{"compound": "ordered In0.5Ga0.5As", "space_group": "Pmc21, no. 26", "method": "r²SCAN+rVV10", "shear modulus of elasticity [GPa]": 36, "modulus of elasticity in tension [GPa]": 91}
{"compound": "NaBiSe2", "space_group": "R-3m, no. 166", "method": "r²SCAN+rVV10", "bulk modulus B_0 [GPa]": 41}
{"compound": "ZnNi4O5", "space_group": "C2/m, no. 12", "method": "r²SCAN+U", "volumetric mass density [g/cm3]": 6.81, "E_compound − E_competing phases [meV per atom]": 25}
{"compound": "Pb3BiIr4O14", "space_group": "C2/m, no. 12", "method": "r2SCAN", "enthalpy of formation [eV atom⁻¹]": -1.1}
{"compound": "La16YIr15O48", "space_group": "P-1, no. 2", "method": "r²SCANh", "enthalpy of formation [eV atom⁻¹]": -2.4}
{"compound": "Cs2Ag (0001)", "space_group": "P-3m1, no. 164", "method": "r²SCAN+rVV10", "work function [eV]": 2.0}
{"compound": "Cs2PdS", "space_group": "Cmcm, no. 63", "method": "HSE06", "volume per atom [A^3/atom]": 32}
{"compound": "CdZnPBr", "space_group": "Pna21, no. 33", "method": "HSE06", "computed min. direct gap [eV]": 2.41, "computed E_g^SOC [eV]": 2.39}
{"compound": "SiTeS", "space_group": "I212121", "method": "r²SCAN+rVV10", "volumetric mass density [g/cm3]": 3.74, "E_compound − E_competing phases [meV per atom]": 46, "cohesive energy [eV atom⁻¹]": 3.84}
{"compound": "hexagonal ZnS", "observed": "shear modulus 33.3 GPa (single crystal), Young's modulus 87.3 GPa (single crystal)", "method": "r²SCAN+rVV10", "shear modulus of elasticity [GPa]": 35, "modulus of elasticity in tension [GPa]": 91}
{"compound": "Rb4Sr2ZrNbO7N", "space_group": "P1, no. 1", "method": "r²SCAN+rVV10", "shear modulus of elasticity [GPa]": 44, "modulus of elasticity in tension [GPa]": 109}
{"compound": "Cs2Ba2TiNb2O10", "space_group": "Cmcm, no. 63", "system": "temperature: 300", "method": "r2SCAN", "lattice thermal conductivity along the most conductive direction at 300 K (BTE, r2SCAN) [W m⁻¹ K⁻¹]": 3.85, "average lattice thermal conductivity κ_L at 300 K without isotope scattering (Boltzmann transport equation, r2SCAN) [W m⁻¹ K⁻¹]": 2.85, "four-phonon contribution to the total scattering rate of heat-carrying phonons at 300 K (BTE, r2SCAN) [%]": 5.3, "cutoff MFP giving half of the total lattice thermal conductivity at 300 K by the BTE with the r2SCAN meta-GGA [nm]": 15.2, "phononic thermal conductivity κ_ph parallel to the crystallographic a axis at 300 K from the BTE at the r2SCAN level [W m⁻¹ K⁻¹]": 3.85, "lattice thermal cond. κ_latt ∥ b (T = 300 K, r2SCAN, Boltzmann eq.) [W m⁻¹ K⁻¹]": 3.70}
{"compound": "MgB2C2", "space_group": "R-3c", "system": "(0001) surface", "method": "r2SCAN", "γ_surf [J m⁻²]": 1.2}
{"compound": "LiReO2F4", "space_group": "P-421m", "system": "(001) surface", "method": "r²SCAN+rVV10", "γ_surf [J m⁻²]": 0.1}
{"compound": "W7ReSi4", "space_group": "P4mm", "method": "r2SCAN", "magnetic moment per atom [μB per atom]": 0.0}
{"compound": "Ca2Ir5Ga2 (10-10)", "space_group": "R-3m, no. 166", "method": "r2SCAN", "γ_surf [J m⁻²]": 1.8}
{"compound": "LuRh2Pb (110)", "space_group": "Fm-3m, no. 225", "method": "PBEsol", "work function [eV]": 3.9}
{"compound": "Na17Li3H2(CH3)2(CN2)8", "space_group": "P1", "method": "HSE06", "computed min. direct gap [eV]": 4.96}
{"compound": "CdZn2Sn3N6", "space_group": "P31m", "method": "r²SCAN+rVV10", "bulk modulus B_0 [GPa]": 174}
{"compound": "Be3Si3B2N8", "space_group": "Pc, no. 7", "method": "HSE06", "enthalpy of formation [eV atom⁻¹]": -1.2}
{"compound": "NaAg3Ti4O12", "space_group": "Im-3, no. 204", "method": "r2SCAN", "maximum magnetic moment on an individual atom [Bohr magnetons]": 0.25, "magnetic polarization J [T]": 0.00, "magnitude of the spin polarization at the Fermi level [%]": 0.00, "energy by which FM order is favored over the best competing order [meV per magnetic atom]": -6}
{"compound": "SrMgTe2", "space_group": "P2/m, no. 10", "method": "r²SCAN+rVV10", "volumetric mass density [g/cm3]": 4.31, "E_compound − E_competing phases [meV per atom]": 92, "cohesive energy [eV atom⁻¹]": 3.63}
{"compound": "Na3HgRu4O12", "space_group": "R3, no. 146", "method": "HSE06", "computed band gap [eV]": 1.2}
{"compound": "Mn2C (11-21)", "space_group": "P-31m, no. 162", "method": "r2SCAN", "γ_surf [J m⁻²]": 1.8}